First-principles data

Within DFT-PBEsol, K2WO4 (space group C2/m) (+1.6% biaxial strain in the (001) plane) is found to have a lowest q = 0 optical phonon frequency ν_opt (minus sign if imaginary) of 30.27 cm^-1.

Within PBE+D3(BJ), trigonal ordered WS₁.₇₅Se₀.₂₅ (space group P3m1, No. 156) (+2.4% isotropic strain within the (0001) plane) is found to have an E_strained − E_unstrained of 17.79 meV per atom and an average in-plane stress (tensile positive) of 6.440 GPa.

Within DFT (r2SCAN), orthorhombic CdHgSeTe (space group Pmm2, No. 25) (+1.8% [001]/[010] shear strain) is found to have an avg. NN distance rNN of 2.722 Å, a smallest first-neighbour distance of cadmium of 2.681 Å and a maximum distance from Cd to its first-shell neighbors of 2.821 Å.

Within DFT-PBE, orthorhombic WMo₃Se₂Te₆ (space group Imm2, No. 44) (remark: doubtful) is found to have a hole eff. mass (directional harmonic avg.) of 0.732 m0.

Within BLYP, rhombohedral La₂NiZnS₆ (space group R3̄, No. 148) (at a pressure of 1 GPa) is found to have a DOS at the Fermi level of 0.376 states/eV per atom.

Within DFT-PBE, tetragonal ordered ZnSe₀.₅S₀.₅ (space group P4̄m2, No. 115) (-1% isotropic strain within the (001) plane) is found to have a lowest q = 0 optical phonon frequency ν_opt (minus sign if imaginary) of 67.26 cm^-1.

Within SCAN, Li6PAs (space group P-6m2) (+3% biaxial strain in the (10-10) plane) is found to have a volume per atom of 16 Å³/atom.

hexagonal ordered Ir₂Si₀.₅Ge₀.₅ (space group P6̄m2, No. 187) was studied in DFT-PBE, where its near-Fermi-level density of states (DOS, window half-width ≈ 0.2 eV) equals 0.481 states/eV per atom.

Within DFT-PBEsol, Na2WO4 (space group Fd-3m) is found to have a volume per atom of 14 Å³/atom. Experimentally, Na2WO4 (Fd-3m) has a volume of 13.59 Å³/atom (298 K, diffraction).

Within hybrid DFT (HSE06), monoclinic Cd₂Ti₂P₃Cl₃ (space group C2/m, No. 12) is found to have a calculated minimum vertical band gap of 1.348 eV.

monoclinic ordered Si₀.₅Ge₀.₅O₂ (space group P2₁, No. 4) (+3% (001) biaxial strain, out-of-plane dimension fixed) was studied in RPBE, where its average electron effective mass equals 0.57 m0.

tetragonal YOCl (space group P4/nmm) was studied in PET-OMat-S (machine-learned potential), where its K0 equals 72 GPa.

Within DFT-PBEsol, tetragonal ordered Mo₀.₅W₀.₅O₃ (space group P4mm, No. 99) is found to have a lowest q = 0 optical phonon frequency ν_opt (minus sign if imaginary) of -410.2 cm^-1.

orthorhombic copper silver sulfide (AgCuS) (space group Cmcm, No. 63) (at a pressure of 5 GPa) was studied in WC, where its calculated electronic band gap equals 0.5 eV. Measurements on AgCuS (room-temperature orthorhombic (beta), Cmc21) at ambient pressure find a band gap of 0.9 eV (optical diffuse reflectance).

Within DFT-PBE, a 2D form of Mg₂H₂O₃ (both in-plane lattice constants changed by +3%) is found to have an E_strained − E_unstrained of 11.24 meV per atom and a mean in-plane 2D stress (positive = tensile) of 4.801 N/m.

triclinic YInGeSiO₇ (space group P1, No. 1) (+1% isotropic strain within the (001) plane) was studied in DFT-PBE, where its average electron effective mass equals 0.40 m0.

orthorhombic AgTe (space group Pnma, No. 62) was studied in DFT-PBE, where its volume per atom equals 27 Å³/atom. In the lab, AgTe (Pnma) shows a volume of 25.74 Å³/atom (diffraction).

Within rev-vdW-DF2, AlBN2 (space group Pmma) is found to have a volume per atom of 12 Å³/atom.

Within SevenNet-l3i5+D3(BJ) (machine-learned potential), monoclinic ordered Ga₀.₅Al₀.₅N (space group Cm, No. 8) (+2% isotropic strain within the (001) plane) is found to have an E_strained − E_unstrained of 9.141 meV per atom and an average in-plane stress (tensile positive) of 6.524 GPa.

A 2D form of boron nitride (BN) (both in-plane lattice constants changed by +2%) was studied in HSE06@PBE, where its calculated electronic band gap equals 5.7 eV.

Within GFN1-xTB (tight binding), rhombohedral ordered CoGe₀.₂₅Si₀.₇₅ (space group R3, No. 146) (+2% axial strain in the [112̄0] direction) is found to have a volume per atom of 12 Å³/atom.

Within MEAM (force field), w-aluminium nitride (+2.4% isotropic strain within the (112̄0) plane) (remark: without LO-TO splitting) is found to have an ω_max(Γ) of 780 cm^-1. Experimentally, AlN (F-43m) has a highest zone-centre phonon of 646 cm⁻¹ (film, infrared spectroscopic ellipsometry).

spinel CdSc₂S₄ was studied in DFT-PBEsol, where its lowest q = 0 optical phonon frequency ν_opt (minus sign if imaginary) equals 82.39 cm^-1 and its birefringence (ne − no) equals 0.000.

tetragonal TlH₂F (space group P4/mmm, No. 123) (in the InH₂F lattice) was studied in DFT-PBE, where its avg. NN distance rNN equals 1.966 Å and its average Tl-site bond length (4 nearest neighbors) equals 1.897 Å.